At the SCC-DFTB (tight binding) level, C (Fd-3m) (+1% biaxial strain in the (001) plane) shows an energy relative to the unstrained cell of 4.445 meV/atom and a mean in-plane stress, positive in tension of 12.42 GPa.
At the PBE level, rhombohedral Fe3Al3Te4O4 (R3m) shows a density of 5.432 g/cm³, a mean distance to the nearest neighbour of 2.141 Å, a lattice constant a of 6.905 Å, a lattice constant c of 18.28 Å and a mean distance from the Te site to its 4 nearest neighbours of 2.838 Å.
At the PBE level, trigonal ScCu2AlO4 (P-3m1) shows a lowest optical phonon at the zone centre (negative if imaginary) of 62.14 cm⁻¹.
At the r2SCAN level, TiNi2Au (Fm-3m) shows a volume of 13.4 Å³ per atom.
According to PET-OMat-S+D3(BJ) (machine-learned potential), Bi2Se3 (Pnma) (-4.5% biaxial strain in the (010) plane, other dimensions held) has an energy relative to the unstrained cell of 38.59 meV/atom and a mean in-plane stress, positive in tension of -5.705 GPa.
At the Stillinger-Weber (force field) level, 15R-ZnS (shear strain of +2.25% between the [11-20] and [1-100] directions) shows an energy relative to the unstrained cell of 0.703 meV/atom and a shear stress of 0.533 GPa.
At the PBE level, trigonal HgCd2STe2 (P3m1) shows a formation energy of -0.37 eV per atom.
At the SevenNet-0 (machine-learned potential) level, tetragonal Pb2RuTiO6 (I4/m) shows a formation energy of -1.65 eV per atom.
At the PBEsol level, CdSb-type ZnSb (uniaxial ε_[100] = +2%, ε⊥ = 0) shows a lowest optical phonon at the zone centre (negative if imaginary) of 33.94 cm⁻¹.
When AlN (P63mc) is measured, the volume is 10.43 Å³/atom (diffraction). According to revPBE, rock-salt AlN has a volume of 8.4 Å³ per atom.
At the GFN1-xTB (tight binding) level, rhombohedral Ga3AlPAs3 (R3m) (+1% biaxial strain parallel to (0001)) shows an energy relative to the unstrained cell of 1.806 meV/atom and a mean in-plane stress, positive in tension of 1.241 GPa.
At the PET-MAD-S 1.6+D3(BJ) (machine-learned potential) level, trigonal Tl4Ga4S3Se5 (P3m1) (+2% biaxial strain parallel to (0001)) shows a volume of 27.1 Å³ per atom.
At the MACE-MPA-0 (machine-learned potential) level, cubic CoGa4 (Im-3m) shows a shear modulus (Hill average) of 47.10 GPa, a Young's modulus (Hill average) of 120.0 GPa, an elastic constant C11 of 147.3 GPa, an elastic constant C12 of 58.78 GPa, an elastic constant C44 of 49.12 GPa and a highest zone-centre vibration of the computed cell of 280.0 cm⁻¹.
At the PBEsol level, HfZrGe2O8 (I-4) (+2.25% biaxial strain in the (100) plane, other dimensions held) (remark: doubtful) shows a hole mass (harmonic mean over directions) of 1.322 m_e.
According to MACE-MPA-0 (machine-learned potential), zinc-blende SnGe has a shear modulus (Hill average) of 19.15 GPa, a Young's modulus (Hill average) of 51.19 GPa, an elastic constant C11 of 69.76 GPa, an elastic constant C12 of 43.33 GPa and an elastic constant C44 of 24.56 GPa.
According to LDA, orthorhombic Pb11Bi (Pmm2) (uniaxial [001] strain of +1.6%) has a calculated band gap of 0.00 eV.
In experiments on TiO2 (P42/mnm), the volume is 10.40 Å³/atom (diffraction). According to LDA, rutile (TiO2) has a volume of 10.0 Å³ per atom.
At the PBEsol level, a sheet of Ge2SSe (remark: doubtful: it relaxed to a cell whose proportions differ from the given one's by over 8%) shows an electron affinity of 3.39 eV.
According to PBEsol, orthorhombic NbWO4 (Cmmm) (uniaxial [010] strain of +1.6%) has a volume of 11.4 Å³ per atom.
According to HSE03, monoclinic HfTaO4 (P2_1/c) has a calculated band gap of 0.00 eV.
According to AM05, monoclinic Co2Ni2SiGe3 (Pm) (+1.6% biaxial strain parallel to (001)) has a density of states within about 0.2 eV of the Fermi level of 0.396 states/eV per atom.
At the r2SCAN level, orthorhombic Hf2Ni3Si4 (Cmce) (+3% biaxial strain parallel to (001)) shows a longest distance from Ni to its first shell of neighbours of 2.870 Å and a strain normal to the (001) plane of -1.941 %.
At the SCAN level, orthorhombic CSi2O6 (C222) shows a mean electron effective mass of 0.53 electron masses.
According to PBEsol, a sheet of Nb2S3Se (+1.2% biaxial strain in its plane) (remark: doubtful) has a work function of 6.03 eV.
At the PBE0@PBE level, orthorhombic KLaZr2O6 (Pmm2) shows a calculated smallest direct gap of 6.207 eV.
According to PBEsol, cubic Ca2AuN (Fm-3m) has a lowest optical phonon at the zone centre (negative if imaginary) of -157.1 cm⁻¹.
According to r2SCANh, orthorhombic In2GaAsSb2 (Pmn2_1) (uniaxial [100] strain of +2.4%) has a calculated smallest direct gap of 0.531 eV.
At the PBEsol level, tetragonal BaPbSn2O6 (P4/mmm) (shear strain of +1.2% between the [110] and [001] directions) shows an energy relative to the unstrained cell of 0.410 meV/atom and a shear stress of 1.037 GPa.
At the PET-MAD-S 1.6+D3(BJ) (machine-learned potential) level, orthorhombic K2PbSnICl5 (Pmmm) shows a volume of 36.8 Å³ per atom.
According to PBEsol, hexagonal TaHf5 (P-62m) has a volume of 20.9 Å³ per atom.
According to PBEsol, orthorhombic NaMgVO4 (Cmcm) (uniaxial [001] strain of -1%) has a lattice constant a of 5.600 Å, a lattice constant b of 8.836 Å, a lattice constant c of 6.686 Å, a density of 3.257 g/cm³, a mean distance to the nearest neighbour of 1.823 Å and a shortest distance from V to its first shell of neighbours of 1.679 Å.
At the PBE level, orthorhombic Ir3CuAl12 (Pmm2) shows a volume of 15.6 Å³ per atom.